First-principles data

HSE06 hybrid DFT run on silver tetrabromomercurate(II) [I4̄] finished: computed band gap = 2.34 eV
DD-r2SCANH with spin-orbit coupling run on Rb₂BiTaO₆ [Fm3̄m] finished: computed band gap = 2.42 eV
r2SCAN meta-GGA run on Na2CoCrO4 [Imma] finished: computed band gap = 1.54 eV
HSE06 hybrid DFT run on Li4SiSe4 [I-42m] finished: computed band gap = 3.90 eV
r2SCAN meta-GGA run on KCr3As3 [P21/m] finished: computed band gap = 0.00 eV
r2SCAN+U run on LiV4O8 [C2/m] finished: computed band gap = 0.00 eV
HSE06 hybrid DFT run on chalcopyrite BeSiAs₂ finished: computed band gap = 1.66 eV
HSE06 hybrid DFT run on Tl2Hg3Te4 [C2/c] finished: computed band gap = 1.31 eV [measured: optical gap 0.9 eV (at an unstated temperature)]
HSE06 hybrid DFT run on anhydrous potassium alum [P3̄m1] finished: computed band gap = 7.77 eV
r2SCANh run on NaLaVO₄ [P4/nmm] finished: computed band gap = 2.12 eV
HSE06 hybrid DFT run on thallous arsenate [P6₃] finished: computed band gap = 3.39 eV
DD-r2SCANH run on LiOCN [R3m] finished: computed band gap = 8.59 eV